At the strained cells' stresses (r2SCAN+rVV10) level, trigonal CaIr2P2 (space group P3221, No. 154) shows a P-wave modulus M as provided to AMSET of 229 GPa.

According to HSE, monoclinic Mg3Ga2Se6 (space group C2, No. 5) has a computed bandgap energy of 2.53 eV.

At the HSEsol level, Cu4HfTe4 (space group I-42m) shows a computed smallest valence-to-conduction band separation at the same k-point of 2.30 eV, a density ρ of 7.18 g/cm³ and an E_hull (compound itself excluded from the hull) of 27 meV atom⁻¹.

At the r²SCAN level, hexagonal Lu6PtBi2 (space group P-62m, No. 189) shows a volume of 26.3 A^3/atom.

According to r²SCAN, monoclinic Al5As3S3 (space group Cm, No. 8) (temperature: 300, grain: 1) has a r2SCAN-BTE phonon thermal conductivity at room temperature, maximised over all directions of 22.55 W/(m K), a r2SCAN-BTE orientationally averaged lattice thermal conductivity at room temperature in the isotopically pure limit of 20.65 W/(m K), a four-phonon contribution to the total scattering rate of heat-carrying phonons at room temperature (BTE, r2SCAN) of 6.6 %, a mean free path above which phonons carry half of the heat at room temperature (Boltzmann transport, r²SCAN) of 219.4 nm, an aa component of the lattice thermal conductivity tensor at room temperature (BTE with r2SCAN force constants) of 21.86 W/(m K) and a κ_lat,b (300 K, BTE, r2SCAN) of 18.15 W/(m K).

According to r2SCAN+U with independent particles and r2SCAN+U's gap, at long wavelengths, hexagonal Zn2V3O8 (space group P63mc, No. 186) has a Δn(ω→0) in the IPA of 0.517 and a static refractive index in the independent-particle approximation of 2.71.

According to HSE, Pb5V3O12 (space group P63/m) has a computed smallest valence-to-conduction band separation at the same k-point of 1.34 eV.

According to GGA-PBEsol, tetragonal LiBeP (space group P4/nmm, No. 129) (carriers: holes, per-atom: 0.1) has a superconducting transition temperature at a doping of 0.1 holes per atom of 1.8 K, a superconducting Tc from an anisotropic calculation at a hole concentration of 0.1 per atom of 1.8 K, an e-ph coupling parameter with 0.1 electrons removed per atom of 0.42 and an electron-phonon-coupling-weighted log-average phonon energy at a hole concentration of 0.1 per atom of 32.6 meV.

According to r2SCAN+rVV10, Li2BeI4 (space group I-42m) has a formation energy from the elements of -1.05 eV per atom.

According to r2SCAN+rVV10, trigonal HfTaFe4 (space group P-3m1, No. 164) has a net magnetic moment μ of 1.31 μB per atom.

At the HSE level, HoAlO3 perovskite (remark: 4f levels left out) shows a computed smallest valence-to-conduction band separation at the same k-point of 7.66 eV and a computed band-gap energy (incl. SOC) of 7.57 eV.

At the r²SCAN level, monoclinic Ce4Ge5Si2 (space group Cm, No. 8) (remark: the magnetic order is undecided) shows a net magnetic moment μ of 0.00 μB per atom.

At the r²SCAN level, orthorhombic Ca3Pd4Ge4 (space group Immm, No. 71) shows a hyperbolic window width ΔE of 0.00 eV, a C* of 4, a L* of 74.4, an a* value of 0.00, a b* component in CIE L*a*b* color space of 4 and a plasma energy (minimum over polarisation directions) of 2.64 eV.

At the Boltzmann equation in r2SCAN, with Sr's mass set to 40.1 level, CaFe2O4-type SrSc2O4 (temperature: 300, grain: 20, mass of: Sr, mass: 40.1) shows a wave-like tunneling fraction of the lattice thermal conductivity at room temperature from the Boltzmann transport equation in r2SCAN with the mass of one element altered of 8.17 %, a four-phonon contribution to the total scattering rate of heat-carrying phonons at room temperature with one element's mass modified (BTE, r2SCAN) of 4.4 %, a mean free path above which phonons carry half of the heat at room temperature (Boltzmann transport equation, r²SCAN, altered mass for one element) of 25.6 nm, a lattice thermal conductivity along the a axis at room temperature from the Boltzmann transport equation in r2SCAN with the atomic mass of one element changed of 6.63 W/(m K), a b-direction κph at room temperature from the Peierls–Boltzmann equation at the r²SCAN level, with one element assigned a different atomic mass of 12.93 W/(m K) and a lattice thermal conductivity along the c axis at room temperature (BTE, r2SCAN, one element's mass modified) of 6.28 W/(m K).

According to Boltzmann equation in r2SCAN+rVV10, orthorhombic HgGaSbTe (space group Pmn21, No. 31) (temperature: 300, grain: 20) (remark: without scattering by electrons) has an average κL at room temperature (BTE, r2SCAN) of 1.07 W/(m K), a smallest principal value of the lattice thermal conductivity tensor at room temperature from the Boltzmann transport equation with r²SCAN of 0.62 W/(m K), a r2SCAN Boltzmann-transport lattice thermal conductivity anisotropy (highest/lowest direction) at room temperature of 2.66 and a r²SCAN+rVV10 κl,avg at room temperature and grain size d = 20 nm of 0.546 W/(m K).

According to r2SCAN+rVV10, orthorhombic ordered Mg0.75Cd0.25S (space group Pmn21, No. 31) has a net magnetic moment μ of 0.00 μB per atom.

According to r2SCAN+U, triclinic LaBi4Fe5O15 (space group P1, No. 1) has a maximum longitudinal piezoelectric strain coefficient of 53.2 pC/N, a maximum longitudinal piezoelectric constant e33 of 4.87 C/m2, a maximum e31,f of 4.20 C/m2, a dh of 24.6 pC/N and a maximum shear piezoelectric coefficient of 101.45 pC/N.

According to r2SCAN+U, PdV2O6 (space group C2/c) has a volume of 13.9 A^3/atom.

According to r²SCAN, Cu2V2O7 (space group Fdd2) has a volume of 12.8 A^3/atom. In experiments on it, the volume is 12.71 Å³/atom (diffraction).

At the r²SCAN level, Ni3Ti-type TiPd3 shows a bulk modulus B of 198 GPa.

According to HSE, orthorhombic TmFeH4 (space group Cmcm, No. 63) (remark: 4f levels left out) has a computed bandgap energy of 0.00 eV.

At the derived from AMSET without the carriers' screening of phonons (r2SCAN's bands fitted to HSE06's, with spin-orbit coupling), and from the phonons' Boltzmann equation (r2SCAN) level, trigonal Bi2Mg4O9 (space group P-3c1, No. 165) shows a peak n-type ZT at 900 K with the lattice thermal conductivity scaled from 300 K of 0.0817.

At the strained cells' stresses (r2SCAN) level, ZnGa2O4 spinel shows a P-wave modulus M as provided to AMSET of 314 GPa.

According to r²SCAN, rhombohedral Th2IrAu (space group R-3m, No. 166) has a bulk modulus B of 97 GPa.

According to HSE, monoclinic Te2O5 (space group P21, No. 4) has a HSE06 BTE lattice thermal conductivity κL in the best-conducting direction at room temperature of 8.66 W/(m K).

According to Meep, on r2SCAN+rVV10 with the gap of HSE06, chalcopyrite AgAlSe2 (space group I-42d, No. 122) (gap: HSE06, wavelength: 193, period: 100, width: 30, height: 300) (remark: a lower bound) has a polarization extinction ratio (PER) of the wire grid at 193 nm of 58.4 dB.

According to Meep, on r2SCAN, Y3CBi (space group Cmmm) has a polarization extinction ratio (PER) of the wire grid at 365 nm of 29.4 dB and a transmittance of the wire-grid polariser at a wavelength of 365 nm of 65 %.

At the r²SCAN level, cubic NbMn (space group Pm-3m, No. 221) shows a net magnetic moment μ of 0.00 μB per atom.

According to r²SCAN, Y2Mn2Ni15 (space group R-3m) has a bulk modulus B of 165 GPa.

At the HSE level, tetragonal BeZnGe2As4 (space group I-4, No. 82) shows a computed bandgap energy of 1.30 eV.

According to Boltzmann equation in r2SCAN+rVV10, monoclinic AgCdAlTe3 (space group Cm, No. 8) has an off-diagonal fraction κOD/κL at room temperature (BTE, r2SCAN) of 3.58 %, a r2SCAN Boltzmann-transport lattice thermal conductivity anisotropy (highest/lowest direction) at room temperature of 1.32, a smallest principal value of the lattice thermal conductivity tensor at room temperature from the Boltzmann transport equation with r²SCAN of 1.55 W/(m K), an average phonon broadening relative to mode frequency at room temperature from the BTE with the r2SCAN functional of 3.27 % and an average κ_lat (r2SCAN+vdW, 300 K) of 1.74 W/(m K).

At the r2SCAN, for the best-conducting or the mean polarisation level, tetragonal ScZrTi2As2 (space group I4mm, No. 107) (remark: above a zero of ε1 at 0.39 eV that is too damped to count) shows a lowest plasmon resonance energy (max-conductivity or avg. polarization) of 18.34 eV.